DFT results

We ran AM05 on Os-site Ir in OsSbTe in P21/c, no. 14 (1-in-16 replacement) (remark: doubtful: it includes the strain energy of another functional's geometry) and found that its energy of substitution is -0.24 eV.
We ran hybrid DFT (HSE06) on a neutral Sb antisite on the As site (site 3 of 3) in Al6As5Sb in R3, no. 146 (48-atom supercell) and found that its calculated max. energy gap near EF is 2.002 eV and its calculated highest occupied to lowest unoccupied eigenvalue gap is 2.002 eV.
When the Sr3Cd2P4(010) surface in C2/m, no. 12 (4.3 Å thick film) is calculated with hybrid DFT (HSE06), the electron affinity χ is 2.42 eV.
When Zn-site Ga in Ca5ZnO6 in C2/m, no. 12 (1-in-4 replacement) is calculated with SOGGA, the total magnetic moment per cell is 1 μB and the maximum spin magnetic moment on a single atom is 0.358 μB.
We ran r2SCANh on CuSiO3 (copper(II) metasilicate) in Pmma, no. 51 (remark: not the ground state) and found that its calculated highest occupied to lowest unoccupied eigenvalue gap is 2.886 eV and its maximum spin magnetic moment on a single atom is 0.732 μB.
We ran hybrid DFT (HSE06) on a neutral U monovacancy (site 1 of 2) in Ca3UO6 (tricalcium uranate) in R-3, no. 148 (40-atom supercell) (remark: doubtful) and found that its calculated max. energy gap near EF is 2.724 eV.
When Sc6Mn3Al2GaC3 in C2/m, no. 12 is calculated with DFT (PBEsol), the formation energy is -0.51 eV atom⁻¹.
We ran BEEF-vdW on CaSe2O5 (calcium pyroselenite) in C2/c, no. 15 and found that its hole conductivity effective mass (directional harmonic mean) is 3.830 mₑ.
We ran hybrid DFT (HSE06) on Ga2GeSe in I-42d, no. 122 and found that its formation energy is -0.35 eV atom⁻¹.
When the (100) surface of TlCuBiCl6 in C2 (10.4 Å film) is calculated with GAM, the maximum spin magnetic moment on a single atom is 0.455 μB.
We ran DFT (r2SCAN) on P-site Se (site 5 of 5) in Ga5Al3P5As3 in Pm, no. 6 (1-in-10 replacement) and found that its energy of substitution is 0.51 eV.
We ran DFT (LDA) on the Ca2NiCu(11-20) surface in R3m, no. 160 (8.1 Å thick film) (remark: doubtful: it includes the strain energy of another functional's geometry) and found that its surface energy per unit area is 0.96 J/m^2.
When the (010) surface of MgCdSSe in Pm (18.7 Å film) is calculated with DFT (LDA), the valence band maximum below the vacuum level is 6.08 eV.
We ran SCAN+rVV10 on a neutral In monovacancy (site 4 of 6) in In6P5Sb in P3m1, no. 156 (36-atom supercell) (remark: doubtful: the moment doesn't fit the electron count, so bands are partly filled on this k-mesh) and found that its total magnetic moment per cell is 2.114 μB and its maximum spin magnetic moment on a single atom is 0.302 μB.
When Pt5PdCo4Ni2 in Imm2, no. 44 is calculated with PET-OMat-S (machine-learned potential), the G_Hill is 93.76 GPa, the Hill-averaged Young's modulus is 237.8 GPa, the highest Gamma-point phonon wavenumber of the calculated cell is 234.7 1/cm, the Poisson's ratio (Voigt–Reuss–Hill average) is 0.268, the polycrystalline longitudinal sound velocity is 4.461 km/s and the vt (polycrystal) is 2.511 km/s.
When Cd substituting for Sb in Sr2SbSnP in P-1 (1 in 6) is calculated with RS-DDH, the calculated max. energy gap near EF is 0.436 eV, the calculated highest occupied to lowest unoccupied eigenvalue gap is 0.436 eV and the total magnetic moment per cell is 1 μB.
We ran DFT (r2SCAN) on Ga6PAs5 in Cm, no. 8 and found that its unit-cell edge length a is 6.894 Å, its cell length b is 11.94 Å, its c is 6.893 Å, its crystal density is 5.114 g/cc, its mean distance to the closest neighbouring atom is 2.414 Å and its angle between the a and c axes of the conventional cell is 109.5 °.
When the MgPb2S3(010) surface in Immm, no. 71 (11.5 Å thick film) is calculated with DFT (LDA), the electron affinity χ is 3.58 eV.
We ran rMS-RPBEl on the SnHg3Se4(100) surface in I-42m, no. 121 (15.7 Å thick film) and found that its electron affinity χ is 4.22 eV.
In the lab, Fe3Ga (Pm-3m) shows a = 3.679 Å (diffraction). When L12 Fe3Ga is calculated with DFT (r2SCAN), the unit-cell edge length a is 3.641 Å, the crystal density is 8.164 g/cc, the mean distance to the closest neighbouring atom is 2.574 Å and the mean bond length at the Ga site for 12-fold coordination is 2.574 Å.
We ran HSE12s on GeSi4C4Sn in Cm and found that its mean density of states in a window of roughly ±0.4 eV centred on EF is 0.081 states/eV per atom.
We ran DFT (r2SCAN) on the (100) surface of MoPt4 in I4/m (15.5 Å film) and found that its surface energy per unit area is 2.59 J/m^2.
When a 2D sheet of Sn4GeSSe9 in Cm, no. 8 (2-layer slab) is calculated with optB88-vdW (remark: doubtful), the electron affinity χ is 5.55 eV.
We ran DFT (r2SCAN) on a (001)-cut slab of NiGaO3 (approximately 9 Å in thickness, {0001}-oriented in the parent hexagonal frame, indium in place of the outermost gallium) and found that its net magnetic moment μ is 0.20 μB/atom.
We ran hybrid DFT (HSE06) on CsRb2TcO4 in I-42m, no. 121 and found that its calculated electronic band gap is 2.02 eV.
When Nb3V2Tl in Cmmm, no. 65 is calculated with PET-OMat-S (machine-learned potential), the formation energy is 0.21 eV atom⁻¹.
We ran DFT (r2SCAN) on the Mg5NiZn4(110) surface in P4/mmm, no. 123 (4.5 Å thick film) (remark: doubtful: the cells may differ in a second way, such as a distortion that only some of them made, so their differences needn't come from the stated change) and found that its electron work function is 3.70 eV.
When the FeCoPtNi(100) surface in I-4m2, no. 119 (3.7 Å thick film) is calculated with DFT (r2SCAN), the mean distance to the closest neighbouring atom is 2.462 Å, the film thickness (nucleus to nucleus) is 1.805 Å and the smallest interatomic separation is 2.448 Å.
When a (100) film of CaCuP2 (about 10 Å thick (on the ordered crystal's own axes)) is calculated with DFT (LDA), the electron work function is 4.14 eV.
When the WTiSi2(100) surface in Pmn21, no. 31 (7.9 Å thick film) is calculated with DFT (LDA) (remark: doubtful: it includes the strain energy of another functional's geometry), the surface energy per unit area is 2.26 J/m^2.
When CaRhAsF in P4/nmm, no. 129 is calculated with DFT (PBEsol), the bulk modulus is 87 GPa.
We ran DFT (r2SCAN) on N-site B (site 7 of 7) in HfZr2Ti4N7 in R3m, no. 160 (B doping level: 14.3%) and found that its mean density of states in a window of roughly ±0.4 eV centred on EF is 0.358 states/eV per atom.